{"formula": "PdAu14In", "sg": "Amm2", "xc": "DFT (PBEsol)", "average DOS within approximately ±0.4 eV of the Fermi level [states/eV per atom]": 0.292}
{"formula": "(101)-oriented Ti2Cr surface", "sg": "I4/mmm", "case": "8.7 Å film", "xc": "DFT (r2SCAN)", "WF [eV]": 3.50}
{"formula": "La2Ir4GaSi3", "sg": "P-4m2", "xc": "DFT (r2SCAN)", "average DOS within approximately ±0.4 eV of the Fermi level [states/eV per atom]": 0.521}
{"formula": "indium(III) telluride (In2Te3)", "sg": "R-3c", "case": "(0001) facet, 13.3 Å film", "xc": "DFT (LDA)", "remark": "doubtful", "WF [eV]": 5.65}
{"formula": "MgHgS2", "sg": "Pmc2_1", "case": "neutral V_S defect (site 2 of 2), 32-atom cell, from the pure elements", "xc": "PBEsol+D3(BJ)", "remark": "doubtful: it includes the strain energy of another functional's geometry", "energy of formation [eV]": 3.43}
{"formula": "Cd8S3Se5", "sg": "P3m1", "case": "Sb substituting for Se (site 2 of 5), 1 in 15", "xc": "vdW-DF-cx", "remark": "doubtful: the moment doesn't fit the electron count, so bands are partly filled on this k-mesh", "net spin magnetic moment per cell [μB]": 0.556, "largest local spin magnetic moment μ_spin [μB]": 0.118}
{"formula": "In5PAs2Sb2", "sg": "I-4m2", "case": "(100) surface, 6.6 Å film", "xc": "HSE03", "EA [eV]": 4.33}
{"formula": "CaCo2As2", "sg": "P4/nmm", "experiment": "CaCo2As2 (I4/mmm): ordered moment 0.37 μB (for Co, 10 K, saturation magnetisation)", "xc": "DFT (r2SCAN)", "average DOS within approximately ±0.2 eV of the Fermi level [states/eV per atom]": 0.532, "electron spin polarization in an energy window around EF [%]": -3.98, "largest local spin magnetic moment μ_spin [μB]": 0.821}
{"formula": "(11-20)-oriented RbCoBiCl6 surface", "sg": "P312", "case": "13.4 Å film", "xc": "HISS", "remark": "doubtful: it includes the strain energy of another functional's geometry", "specific surface energy [J/m^2]": 0.12}
{"formula": "γ-Nb4N3", "sg": "I4/mmm", "xc": "N12", "average DOS within approximately ±0.4 eV of the Fermi level [states/eV per atom]": 0.418}
{"formula": "SrCa3Ge2", "sg": "Pmc21", "case": "(110) surface, 12.8 Å film", "xc": "optPBE-vdW", "remark": "doubtful: it includes the strain energy of another functional's geometry", "specific surface energy [J/m^2]": 0.78}
{"formula": "BaGa2Si2", "sg": "Cmcm", "case": "neutral Si vacancy, 30-atom cell", "xc": "DFT (PBEsol)", "average DOS within approximately ±0.4 eV of the Fermi level [states/eV per atom]": 0.275}
{"formula": "(100)-oriented YMn2B2 surface", "sg": "I4/mmm", "case": "6.9 Å film", "xc": "DFT (PBEsol)", "specific surface energy [J/m^2]": 2.65}
{"formula": "(100)-oriented stannite-type Cu2CdSiTe4 surface", "case": "15.2 Å film", "xc": "DFT (LDA)", "calculated smallest valence-to-conduction band gap at the same k-point [eV]": 0.734}
{"formula": "nickel antimonate (NiSb2O6)", "sg": "P4_2/mnm", "xc": "PET-OMat-S (machine-learned potential)", "VRH shear modulus G [GPa]": 77.45, "VRH Young's modulus [GPa]": 202.0, "C11 [GPa]": 202.9, "C12 [GPa]": 161.4, "C13 [GPa]": 118.2, "C33 [GPa]": 371.2}
{"formula": "BaPdGeSi2", "sg": "I4mm", "xc": "MACE-MPA-0 (machine-learned potential)", "VRH shear modulus G [GPa]": 38.18, "VRH Young's modulus [GPa]": 98.50, "C11 [GPa]": 131.1, "C12 [GPa]": 50.58, "C13 [GPa]": 53.87, "C33 [GPa]": 124.7}
{"formula": "Ba2GaAl", "sg": "R3m", "case": "neutral V_Ga defect, 28-atom cell", "xc": "r2SCAN+rVV10", "average DOS within approximately ±0.4 eV of the Fermi level [states/eV per atom]": 0.851}
{"formula": "iron diboride (FeB2)", "sg": "P6_3/mmc", "case": "(10-10) facet, 4.8 Å film", "xc": "DFT (r2SCAN)", "WF [eV]": 4.38}
{"formula": "SrCaNH", "sg": "Imma", "xc": "DFT (r2SCAN)", "VRH shear modulus G [GPa]": 38.63, "VRH Young's modulus [GPa]": 92.90, "excess enthalpy over a mechanical mixture of Fd-3m Sr2NH and Fd-3m Ca2NH [meV/atom]": 21.05, "Poisson's ratio (Hill)": 0.202, "aggregate compressional wave velocity VP [km/s]": 5.604, "isotropic aggregate VS [km/s]": 3.423}
{"formula": "RbGeF2Cl", "sg": "P21/m", "case": "(010) surface, 18.0 Å film", "xc": "r2SCAN-L", "ionisation energy [eV]": 6.00}
{"formula": "(010)-oriented Sr2CdTeO6 surface", "sg": "C2/m", "case": "5.7 Å film", "xc": "DFT (r2SCAN)", "specific surface energy [J/m^2]": 1.13}
{"formula": "L12 PtCu3", "xc": "DFT (PBEsol)", "remark": "doubtful", "Fermi velocity averaged over the Fermi surface [10⁵ m/s]": 4.933}
{"formula": "BaLaCuS2Se", "sg": "Cmcm", "case": "P_Se defect, 1 in 6", "xc": "DFT (r2SCAN)", "lattice parameter along the a axis [Å]": 4.198, "unit-cell parameter b [Å]": 13.78, "lattice constant c [Å]": 11.08, "avg. dopant–NN distance (2 neighbors) [Å]": 2.262, "atomic volume change ΔΩ/Ω0 [%]": -0.343}
{"formula": "InAlAsSb", "sg": "Pmn2_1", "case": "neutral V_In defect, 32-atom cell", "xc": "DFT (r2SCAN)", "avg. 1NN radial relaxation around the defect (+ outward, − inward) [Å]": -0.223, "maximum displacement of a host atom from its unrelaxed position [Å]": 0.294}
{"formula": "LaYNi4Sn2", "sg": "P-6m2", "xc": "DFT (PBEsol)", "lowest zone-center optical phonon frequency (negative if imaginary) [cm-1]": 76.97}
{"formula": "In5P2AsSb2", "sg": "F222", "xc": "HISS", "calculated largest spacing between adjacent energy levels near the Fermi level [eV]": 0.628, "calculated ε(lowest unoccupied) − ε(highest occupied) [eV]": 0.628}
{"formula": "MgPb4S4Se", "sg": "Cm", "case": "Te_S defect (site 4 of 4), 1 in 12", "xc": "DFT (r2SCAN)", "lattice parameter along the a axis [Å]": 7.239, "unit-cell parameter b [Å]": 4.174, "lattice constant c [Å]": 17.47, "avg. dopant–NN distance (6 neighbors) [Å]": 3.088, "atomic volume change ΔΩ/Ω0 [%]": 2.817}
{"formula": "(311)-oriented fcc iridium surface", "sg": "Fm-3m", "case": "3.5 Å film", "xc": "PET-MAD-S 1.6 (machine-learned potential)", "specific surface energy [J/m^2]": 2.91}
{"formula": "Ni8Si", "sg": "I4/mmm", "case": "Zn_Ni defect (next to 11 Ni and 1 Si), 1 in 24", "xc": "DFT (r2SCAN)", "remark": "doubtful", "net spin magnetic moment per cell [μB]": 9.881}
{"formula": "(10-10)-oriented Sc4RhAu2Ag surface", "sg": "R-3m", "case": "6.8 Å film", "xc": "hybrid DFT (HSE06)", "average DOS within approximately ±0.2 eV of the Fermi level [states/eV per atom]": 0.587}
{"formula": "Sc4Ir3Ag", "sg": "R-3m", "case": "neutral Ir_Ag defect, 32-atom cell", "xc": "DFT (r2SCAN)", "average DOS within approximately ±0.4 eV of the Fermi level [states/eV per atom]": 0.430}
{"formula": "(001)-oriented GeSi3 surface", "sg": "Pmmn", "case": "5.5 Å film, hydrogen-capped", "xc": "DFT (r2SCAN)", "ionisation energy [eV]": 5.48}